compound & symmetry & case & method & remark & calculated bandgap [eV] & experiment \\
\hline
CoPdAu2In & P3m1 & +2% uniaxial strain along [0001], other dimensions held & DFT-r2SCAN & - & 0.00 & - \\
In$_{4}$Te$_{4}$Zr & P-1 & uniaxial strain ε = +1% along [001] & DFT (LDA) & - & 0.00 & - \\
GaInN$_{3}$Y & Imm2 & - & r²SCAN+rVV10 & - & 1.12 & - \\
TaNb & I41/amd & - & MS1 & - & 0.00 & - \\
Cu$_{2}$Se$_{3}$Si & Cm & Cm chemical order, 50% hetero-pairs & DFT-PBEsol & doubtful: it relaxed to a cell whose proportions differ from the given one's by over 8% & 0.00 & - \\
CoPt2Pd & P4/mmm & spins parallel & OFR2 & - & 0.00 & - \\
SrIn2O4 & C2/m & on the lattice of SrBi2O4 & HSE06+D3(BJ) & - & 1.91 & unstrained SrIn2O4 (tunnel structure, Pnma): band gap = 3.6 eV \\
BaO$_{9}$Sb$_{7}$ & P4/mmm & - & DFT-HSE06 & - & 0.00 & - \\
zinc oxide & P3m1 & uniaxial strain ε = -2.4% along [11-20] & DFT (LDA) & - & 0.83 & unstrained ZnO (P63mc): band gap = 3.4 eV \\
AgPSe$_{2}$ & R-3m & - & MGGAC & doubtful: so small a gap may close between the k-points & 0.06 & - \\
MoP & I41md & - & DFT-PBEsol & - & 0.00 & MoP (P-6m2): band gap = 0 eV (a metal, no gap) \\
SnPb5S3TeSe2 & Cm & - & DFT-HSE06 & - & 0.84 & - \\
AuCuPd$_{6}$ & P4/mmm & +2.4% [001] uniaxial strain, lateral dimensions fixed & DFT (LDA) & - & 0.00 & - \\
BaSrCuAsO & Cm & - & DFT-HSE06 & doubtful: a label or description may not fit the structure that was computed & 1.25 & - \\
Ca$_{5}$CrNi$_{2}$O$_{8}$ & P4/mmm & - & HSEsol & - & 0.00 & - \\
Pb$_{3}$Y & Pm-3m & - & mBEEF & - & 0.00 & band gap = 0 eV (L1_2, a metal, no gap) \\
Ag$_{2}$BaMgO$_{8}$V$_{2}$ & P-3 & uniaxial strain ε = -0.8% along [0001] & PBE0 & - & 5.12 & - \\
Cd4BeSTe4 & R3m & - & GW (G0W0 from r²SCAN) & - & 1.39 & - \\
Br$_{4}$Cl$_{2}$InLu & C2 & in the YLuCl$_{2}$Br$_{4}$ lattice & r²SCAN+D3(BJ) & - & 3.16 & - \\
C$_{24}$H$_{14}$N$_{2}$O$_{2}$S$_{2}$ & P2$_{1}$/c & - & HSE06+D3 & - & 1.64 & C24H14N2O2S2 (P21/c): optical gap = 1.8 eV (film, UV-Vis absorption) \\
face-centered cubic tantalum & - & - & DFT (LDA) & - & 0.00 & Ta (Im-3m): band gap = 0 eV (a metal, no gap) \\
Sr2ZrPbO6 & R3 & - & HLE17 & - & 2.60 & - \\
boron nitride & P-6m2 & - & DFT-HSE06 & - & 5.67 & optical gap = 6.04 eV (deep-UV cryogenic micro-photoluminescence of the exciton) \\
MgMnSTe & P4/mmm & - & DFT-HSE06 & not the ground state & 0.00 & - \\